Computed values

Within DFT (PBEsol), trigonal ordered In0.5Ga0.5P (P3m1, #156) is found to have a calculated energy band gap of 0.6 eV. Measurements on In0.5Ga0.5P (phase not stated) find a band gap of 1.83 eV (p-type layer in tandem cell).
Within HSE06@PBE, monoclinic Sn2Ge3SiN8 (Cm, #8) (+0.5% biaxial strain in the (001) plane) is found to have a calculated energy band gap of 2.3 eV.
Within DFT (PBE), tetragonal WSnO4 (P4/mmm, #123) is found to have an enthalpy of formation of -1.5 eV/atom. As measured, WSnO4 (phase not stated) has a formation enthalpy of -1163 kJ/mol (298 K).
tetragonal Fe2Pt3Pd3 (P4mm, #99) was studied in EAM (force field), where its isotropic shear modulus μ (Hill approximation) equals 70.43 GPa, its Hill Young's modulus EH equals 191.8 GPa, its elastic stiffness coefficient c11 equals 291.1 GPa, its elastic stiffness coefficient c12 equals 202.7 GPa, its elastic stiffness coefficient c13 equals 200.3 GPa and its elastic stiffness coefficient c33 equals 287.4 GPa.
Within DFT (PBEsol), Li2HCl (R-3m) is found to have a static dielectric constant of 17.
rhombohedral Li2NbBiO6 (R3, #146) was studied in PET-OMAD-S+D3(BJ) (machine-learned potential), where its volume equals 11 A^3/atom.
Within DFT (PBE), alpha-Nb2C (Pnma, #62) (+1.6% uniaxial strain along [010]) is found to have an electronic DOS in a window of about ±0.4 eV centered on the Fermi energy of 0.476 states/eV per atom.
Within r2SCAN meta-GGA, cubic Sc2MnSe4 (Fd-3m, #227) (-1.5% uniaxial strain along [001]) is found to have a calculated energy band gap of 0.6 eV.
Within DFT (PBEsol), tetragonal ordered Hf0.5Zr0.5Se2 (I-4m2, #119) (at 1.5 GPa) is found to have a lowest optical-branch frequency at the BZ center (negative for an imaginary mode) of 27.11 cm⁻¹.
Within r2SCAN meta-GGA, NaCl-type InP is found to have an electronic DOS in a window of about ±0.2 eV centered on the Fermi energy of 0.510 states/eV per atom, an avg. Fermi velocity vF of 6.904 10⁵ m/s, an isotropic shear modulus μ (Hill approximation) of 41.12 GPa, a Hill Young's modulus EH of 106.2 GPa, an elastic stiffness coefficient c11 of 158.2 GPa and an elastic stiffness coefficient c12 of 47.89 GPa. In the lab, InP (F-43m) shows a shear modulus of 34 GPa and a Young's modulus of 89 GPa.
rhombohedral InSbSeTe2 (R3m, #160) was studied in PBE+D3(BJ), where its a equals 4.186 angstrom, its lattice parameter c equals 28.75 angstrom, its D_calc equals 6.517 g/cm^3, its average nearest-neighbor distance ⟨dNN⟩ equals 2.930 angstrom, its shortest In–X distance (X in the first shell) equals 2.880 angstrom and its longest In–neighbour distance in the first coordination sphere equals 2.946 angstrom.
trigonal TiSiC2 (P3m1, #156) was studied in HSEsol, where its calculated energy band gap equals 1.6 eV.
rhombohedral VGa3O6 (R3, #146) was studied in r2SCAN meta-GGA, where its net magnetic moment μ equals 0.0 μB per atom.
cubic LaPbAlNbO6 (F-43m, #216) (+1% biaxial strain in the (111) plane) was studied in PET-OMat-S (machine-learned potential), where its strain-induced change in total energy equals 1.241 meV/atom and its average in-plane stress (σxx + σyy)/2 (tensile > 0) equals 1.554 GPa.
TaAs (I41md) (+1.5% biaxial strain in the (110) plane) was studied in DFT (PBEsol), where its a equals 3.448 angstrom, its lattice parameter c equals 11.78 angstrom, its D_calc equals 12.14 g/cm^3, its average nearest-neighbor distance ⟨dNN⟩ equals 2.601 angstrom, its shortest As–X distance (X in the first shell) equals 2.601 angstrom and its longest As–neighbour distance in the first coordination sphere equals 2.649 angstrom. When unstrained TaAs (body-centred tetragonal NbAs type, I41md) is measured, a = 3.435, c = 11.641 Å (literature crystal structure determination).
half-Heusler YNiBi was studied in DFT (PBE), where its isotropic shear modulus μ (Hill approximation) equals 48.25 GPa, its Hill Young's modulus EH equals 120.5 GPa, its elastic stiffness coefficient c11 equals 159.9 GPa, its elastic stiffness coefficient c12 equals 39.96 GPa and its elastic stiffness coefficient c44 equals 41.70 GPa.
Within DFT (PBEsol), hexagonal TeN2 (P63/mmc, #194) (on the lattice of WN2) is found to have an electronic DOS in a window of about ±0.2 eV centered on the Fermi energy of 0.281 states/eV per atom.
rhombohedral Ta2MoCo9 (R-3m, #166) (-1.6% uniaxial strain along [0001]) was studied in DFT (PBEsol), where its ⟨ε⊥⟩ equals 0.405 %.
Within DFT (PBEsol), rhombohedral WV6N7 (R-3, #148) is found to have a calculated energy band gap of 0.0 eV.
Within DFT-LDA, orthorhombic Fe3CoB2 (Fmm2, #42) is found to have an electronic DOS in a window of about ±0.2 eV centered on the Fermi energy of 0.755 states/eV per atom, a DOS spin polarization near EF of -27.26 % and a maximum site-projected spin moment of 2.116 μB.
Li8SrCaB4O12 (P2/m) was studied in HSE06@PBE (remark: doubtful: the step to a band edge, which was taken from another method's bands, may not hold here), where its calculated energy band gap equals 6.3 eV.
PbCdS2 (R3m) (on the lattice of PbCdSe2) was studied in HSE06@PBE, where its calculated energy band gap equals 2.0 eV.
orthorhombic ordered InP0.75As0.25 (Amm2, #38) was studied in r2SCAN meta-GGA, where its lowest optical-branch frequency at the BZ center (negative for an imaginary mode) equals 48.65 cm⁻¹.
Within r2SCAN meta-GGA, orthorhombic Y3GeN3O2 (Fmm2, #42) (+1.5% biaxial strain in the (001) plane, other dimensions held) is found to have a harmonic mean of the directional hole effective masses of 1.009 m_e, a strain-induced change in total energy of 6.208 meV/atom and an average in-plane stress (σxx + σyy)/2 (tensile > 0) of 5.450 GPa.
Within DFT (PBE), trigonal In6P5As (P3m1, #156) (remark: doubtful: it includes the strain energy of another functional's geometry) is found to have an enthalpy of formation of -0.2 eV/atom.
MoPt2-type VPt2 (Immm) (+1.2% biaxial strain in the (100) plane) was studied in MEAM (force field), where its volume equals 15 A^3/atom. When unstrained VPt2 (Immm) is measured, the volume is 14.39 Å³/atom (diffraction).
Within DFT (PBEsol), Fe3Co3Ni4 (P4mm) (remark: doubtful) is found to have an electronic DOS in a window of about ±0.2 eV centered on the Fermi energy of 1.050 states/eV per atom, a DOS spin polarization near EF of -32.49 % and a maximum site-projected spin moment of 2.642 μB.
hexagonal ordered W0.5Mo0.5Ru3 (P-6m2, #187) (-4.5% biaxial strain in the (11-20) plane, other dimensions held) was studied in DFT (PBE), where its electronic DOS in a window of about ±0.2 eV centered on the Fermi energy equals 0.915 states/eV per atom, its strain-induced change in total energy equals 150.3 meV/atom and its average in-plane stress (σxx + σyy)/2 (tensile > 0) equals -41.76 GPa.
Within r2SCAN meta-GGA, cubic PtCoSi (F-43m, #216) is found to have a lowest optical-branch frequency at the BZ center (negative for an imaginary mode) of 236.8 cm⁻¹.
Within DFT (PBE), TaNbN2 (Pmm2) (+1% biaxial strain in the (010) plane) is found to have an a of 2.920 angstrom, a length of lattice vector b of 2.941 angstrom, a lattice parameter c of 5.171 angstrom, a D_calc of 11.29 g/cm^3, an average nearest-neighbor distance ⟨dNN⟩ of 2.242 angstrom and a shortest Nb–X distance (X in the first shell) of 2.250 angstrom.
orthorhombic Cu6GeGa (Pmm2, #25) was studied in SevenNet-l3i5 (machine-learned potential), where its volume equals 13 A^3/atom.
Within r2SCAN meta-GGA, cubic SrPbO3 (Pm-3m, #221) is found to have an aggregate compressional wave velocity VP of 5.408 km/s, a transverse elastic wave velocity in the polycrystal of 3.014 km/s and a Debye temperature ΘD from the average sound velocity of 403.1 K.